CoNiAl2 [P4/mmm], (110) surface, 8.0 Å film by PBEsol → mean distance to the closest neighbouring atom 2.417 angstrom, geometric slab thickness excluding atomic radii 6.206 angstrom, shortest interatomic distance 2.372 angstrom
Ge$_{5}$Si(010) surface [Imm2, No. 44], 18.0 Å layer with hydrogen surface passivation by PBEsol → E$_{vac}$ − E$_{CBM}$ 3.75 eV
SnGeSbGaTe$_{5}$ [P3m1, No. 156] by rev-vdW-DF2 (remark: doubtful: it includes the strain energy of another functional's geometry) → formation energy referenced to the P3m1 phases of Ge$_{2}$SbGaTe$_{5}$ and Sn$_{2}$SbGaTe$_{5}$ 3.252 meV atom⁻¹
HfTaTe$_{4}$ [P2/m, No. 10] by PBE+D3(BJ) → density of states within about 0.2 eV of the Fermi energy 0.492 states/eV per atom
HfTi$_{3}$N$_{2}$(010) surface [Amm2, No. 38], 10.4-Å-thick slab by PBEsol → work function 3.65 eV
Cd2HgS2Te [P3m1], (11-20) surface, 6.4 Å film by HSE03 → computed E$_{g}$^dir 1.952 eV
Sn$_{2}$GeSi(001) surface [C2/m, No. 12], 15.0 Å layer with hydrogen surface passivation by PBE → surface energy γ relative to the bulk crystal and gas-phase H$_{2}$ 0.699 J/m2
GeSi$_{5}$N$_{8}$ [Pm, No. 6] by HSE06 → computed widest gap in the density of states around E$_{F}$ 5.638 eV, computed ε(lowest unoccupied) − ε(highest occupied) 5.638 eV
Pt$_{3}$NiSi$_{4}$(010) surface [P2$_{1}$/m, No. 11], 5.3-Å-thick slab by PBEsol → surface energy 1.77 J/m2
IrPtSi$_{2}$(010) surface [P2$_{1}$/m, No. 11], 7.1-Å-thick slab by PW91 → surface energy 1.96 J/m2
sodium lanthanum titanate [I$\bar{4}$2m, No. 121], substitutional Ca on the Na site, 1 in every 4 substituted by PBE0 (remark: doubtful) → M$_{tot}$ per cell 0.250 Bohr magnetons, highest spin magnetic moment among all atomic sites 0.033 Bohr magnetons
In$_{4}$GaP$_{5}$(11$\bar{2}$0) surface [R3m, No. 160], 6.1-Å-thick slab by r2SCAN+D3(BJ)-ATM → E$_{vac}$ − E$_{VBM}$ 5.45 eV
Hg$_{2}$ZnTe$_{3}$(100) surface [Imm2, No. 44], 9.1-Å-thick slab by PBE → computed electronic band gap 0.84 eV
chalcopyrite BeSiAs$_{2}$(110) surface, 15.1-Å-thick slab by LAK (remark: doubtful: it includes the strain energy of another functional's geometry) → surface energy 1.02 J/m2
In$_{5}$AlN$_{6}$ [P3m1, No. 156], substitutional Sn on the In site (site 4 of 5), 6.67% Sn doping by PBEsol → lattice parameter along the a axis 3.460 angstrom, cell parameter along the c axis 16.95 angstrom, average distance from the dopant site to its 4 nearest neighbors 2.078 angstrom, volumetric strain based on volume per atom 0.393 %
Mg4 S1 Se1 Te2 [Pm, #6] by PBEsol → v$_{t}$ (polycrystal) 1.970 km s⁻¹, Debye temperature from elastic constants 216.4 K
In$_{4}$AsP$_{3}$ [Cm, No. 8] by PBE (remark: doubtful: the gap is so narrow that the bands may be inverted) → harmonic average of the effective mass of holes over crystal directions 0.068 m_e
CoPtPdNi(110) surface [P4mm, No. 99], 5.6-Å-thick slab by EAM (force field) → surface energy 2.11 J/m2
Hf$_{2}$IrAgSn$_{2}$ [R3m, No. 160], substitutional vanadium on the Hf site (4-fold site), 1 in every 8 substituted by r2SCAN → computed ε(lowest unoccupied) − ε(highest occupied) 0.000 eV
In$_{4}$Ga$_{2}$Se$_{3}$S$_{3}$, ultrathin sheet by MACE-MPA-0 (machine-learned potential) → E$_{mix}$ (reference: In$_{2}$SeS and Ga$_{2}$SeS sheets of the same type) 9.063 meV atom⁻¹
ε-indium sulphide, neutral Cu interstitial defect, cell size N$_{atoms}$ = 30 by PBEsol → computed widest gap in the density of states around E$_{F}$ 0.359 eV, computed ε(lowest unoccupied) − ε(highest occupied) 0.000 eV; vs experiment: undoped In2S3 (β, I41/amd): band gap 2.0 eV
Ni$_{3}$Cu$_{2}$ [I4/mmm, No. 139] by SevenNet-l3i5 (machine-learned potential) → cell volume per atom 11.1 Å3/atom
rock-salt lead monotelluride(001) surface [Fm$\bar{3}$m, No. 225], 9.8-Å-thick slab by HSE06@PBE → computed electronic band gap 1.23 eV; vs experiment: bulk PbTe (rock salt, Fm-3m): band gap 0.32 eV (300 K, earlier experiment)
CsRbTl$_{2}$Bi$_{4}$O$_{8}$ [C2, No. 5] by PBE → ΔH$_{f}$ -1.08 eV per atom
alpha-Ga2O3 [R-3c], (10-11) surface, 4.2 Å film by PBE+D3 (remark: doubtful: it includes the strain energy of another functional's geometry) → surface energy 1.43 J/m2
cubic diamond (carbon), neutral F interstitial defect, 54 atoms per supercell, pure elements as reference by SevenNet-l3i5 (machine-learned potential) → formation energy E$_{f}$ 9.46 eV
NaAgO [F$\bar{4}$3m, No. 216] by MACE-MPA-0 (machine-learned potential) → ΔH$_{f}$ -0.62 eV per atom
PtPdSi(100) surface [I$\bar{4}$m2, No. 119], 6.1-Å-thick slab by PBE → surface energy 1.24 J/m2
Nb6Si2CN3 [Amm2] by r2SCAN → cell volume per atom 13.1 Å3/atom
BeSiP$_{2}$, (11$\bar{2}$0)-oriented film, ~11 Å thick, indexed on the ordered crystal's axes, outermost P replaced by As by HSE03 → computed electronic band gap 0.65 eV
BaMg4Y [P-6m2] by revPBE → density of states within about 0.4 eV of the Fermi energy 0.921 states/eV per atom
PtCoGeSi [P4mm], (110) surface, 9.3 Å film by vdW-DF-C09 → density of states within about 0.2 eV of the Fermi energy 0.669 states/eV per atom